Calculated properties

- orthorhombic silver aluminum oxide (space group Pna2₁, No. 33), uniaxial strain ∥ [010]: +1.5%, transverse dimensions constant: hybrid DFT (HSE06) calculated band gap 2.36 eV [expt.: unstrained AgAlO2 (Pna21): band gap 2.8 eV (powder)]
- CF-type monocalcium aluminate, (001) in-plane biaxial strain of +3%, no out-of-plane cell relaxation: r²SCANh calculated band gap 6.52 eV
- rocksalt quicklime, +2.4% uniaxial strain parallel to [110]: hybrid DFT (HSE06) calculated band gap 5.23 eV [expt.: unstrained CaO (Fm-3m): band gap 7.0 eV]
- trigonal Pd₂LaCaAs₂ (space group P-3m1, No. 164): hybrid DFT (HSE06) calculated band gap 0.00 eV
- C12H4N2Se2 (space group P-1), on the lattice of C12H4N2S2: HSE06+D3 calculated band gap 1.17 eV
- alpha-lead monoxide: MN15 calculated band gap 3.40 eV [expt.: band gap 1.8 eV (tetragonal alpha-PbO (litharge), single crystal, reflectivity)]
- monoclinic Sn₂TiWSe₈ (space group C2/m, No. 12), under biaxial strain of +0.5% in the (001) plane: vdW-DF-C09 calculated band gap 0.00 eV
- trigonal V₂HfSiC₄ (space group P3m1, No. 156), at a pressure of 16 GPa: hybrid DFT (HSE06) calculated band gap 0.00 eV
- tetragonal NiCuIr₄W₂ (space group P4/nmm, No. 129), under biaxial strain of +1.5% in the (001) plane: DFT (PBEsol) calculated band gap 0.00 eV
- triclinic C₃H₆N₈ (space group P-1, No. 2), at a pressure of 4 GPa: DSH calculated band gap 6.50 eV
- hexagonal LiSrP (space group P6₃/mmc, No. 194): hybrid DFT (HSE06) calculated band gap 2.07 eV
- monoclinic WZnS₄ (space group P2/c, No. 13): hybrid DFT (HSE06) calculated band gap 0.00 eV
- hexagonal Ga₅FeY₃ (space group P-62m, No. 189): HISS calculated band gap 0.00 eV
- RbKAgSb (space group P-6m2): DFT (PBEsol) calculated band gap 0.00 eV
- tetragonal CdBa₂Se₂F₂ (space group P-4m2, No. 115): DFT-LDA calculated band gap 1.66 eV
- Ta2SnO6 (space group C2/c), -4.5% biaxial strain in the (010) plane: hybrid DFT (HSE06) calculated band gap 2.77 eV